Calculations on rhombohedral gadolinium iodide (R$\bar{3}$) with r2SCAN+rVV10 yield a net magnetization of 0.00 μB per atom.
Calculations on trigonal NiRuSbO$_6$ (P$\bar{3}$1c) with r2SCAN+U yield a net magnetization of 0.00 μB per atom.
With r2SCAN+U, we obtain for trigonal LiAgMoCl$_6$ (P$\bar{3}$1c) a net magnetization of 0.22 μB per atom.
Calculations on monoclinic Cs$_4$AmF$_{10}$ (C2/m) with r²SCAN yield a net magnetization of 0.20 μB per atom.
Calculations on tetragonal Hf$_2$CoIr (P4/mmm) with r²SCAN yield a net magnetization of 0.03 μB per atom.
With r²SCAN, we obtain for monoclinic NiZr$_2$S$_4$ (C2/m) a net magnetization of 0.00 μB per atom.
Experiment gives Fe0.3Ni0.7 (alloy, Fm-3m) a saturation moment per atom of 1.26 μB (magnetisation). With r²SCAN, we obtain for monoclinic Fe$_3$Ni$_7$ (C2/m) a net magnetization of 1.42 μB per atom.
With r2SCAN+U, we obtain for CsNaPuF6 (P-31c) a net magnetization of 0.44 μB per atom.
With r2SCAN+U, we obtain for orthorhombic CsEuFeO$_3$ (Cmcm) a net magnetization of 0.33 μB per atom.
Calculations on monoclinic Sr$_2$LaMoO$_6$ (C2/m) with r2SCAN+U yield a net magnetization of 0.00 μB per atom.
Calculations on monoclinic Cu$_3$Mn$_5$Cl$_{16}$ (Cm) with r2SCAN+U yield a net magnetization of 0.17 μB per atom.
Calculations on rhombohedral Sr$_4$PaNp$_3$N$_8$ (R$\bar{3}$m) with r²SCAN yield a net magnetization of 0.62 μB per atom.
With r²SCAN, we obtain for orthorhombic Ag$_3$VF$_8$ (C222) a net magnetization of 0.00 μB per atom.
With r²SCAN, we obtain for tetragonal GdRhAsO (P4/nmm) a net magnetization of 0.00 μB per atom.
With r2SCAN+U, we obtain for trigonal KCdCrF$_6$ (P$\bar{3}$1c) a net magnetization of 0.33 μB per atom.
Calculations on tetragonal W$_2$MnFe$_5$B$_2$ (P4/mbm) with r²SCAN yield a net magnetization of 0.09 μB per atom.
Calculations on orthorhombic Ti$_6$SnBi (Amm2) with r²SCAN yield a net magnetization of 0.00 μB per atom.
With r²SCAN, we obtain for orthorhombic Sc$_5$Mn$_2$C$_7$ (Cmmm) a net magnetization of 0.00 μB per atom.
Calculations on tetragonal Ca$_2$TiPd$_3$As$_4$ (P$\bar{4}$m2) with r²SCAN yield a net magnetization of 0.02 μB per atom.
Calculations on skutterudite CeFe4As12 with r²SCAN yield a net magnetization of 0.00 μB per atom.
With r²SCAN, we obtain for orthorhombic ScZrIn$_2$ (Pmmm) a net magnetization of 0.00 μB per atom.
Calculations on triclinic C$_{16}$H$_{20}$MnN$_6$O$_8$ (P$\bar{1}$) with r2SCAN+rVV10 yield a net magnetization of 0.10 μB per atom.
With r²SCAN, we obtain for tetragonal Sc$_9$GaAl$_2$ (P4/mmm) a net magnetization of 0.45 μB per atom.
With r²SCAN, we obtain for tetragonal YTa$_2$Fe$_3$ (P4/mmm) a net magnetization of 0.18 μB per atom.
With r2SCAN+U, we obtain for RbK4Pu3O12 (rubidium potassium plutonium oxide) (I4/m, no. 87) a net magnetization of 0.25 μB per atom.
With r²SCAN, we obtain for cubic Nb$_2$MoMn (Fm$\bar{3}$m) a net magnetization of 0.16 μB per atom.
With r²SCAN, we obtain for tetragonal CrFe$_3$Ni$_{12}$ (P4/mmm) a net magnetization of 1.27 μB per atom.
Calculations on tetragonal Y$_5$Pd$_2$In (I4/mcm) with r²SCAN yield a net magnetization of 0.09 μB per atom.
With r2SCAN+rVV10, we obtain for triclinic C$_{22}$H$_{16}$CuN$_{10}$O$_6$ (P$\bar{1}$) a net magnetization of 0.02 μB per atom.
With r²SCAN, we obtain for Ta2CrFe (P4/mmm) a net magnetization of 0.00 μB per atom.
With r2SCAN+U, we obtain for monoclinic Ca$_2$MnIrO$_6$ (C2/m) a net magnetization of 0.20 μB per atom.
Calculations on Mn3Ir (P4/mmm) with r²SCAN yield a net magnetization of 1.11 μB per atom.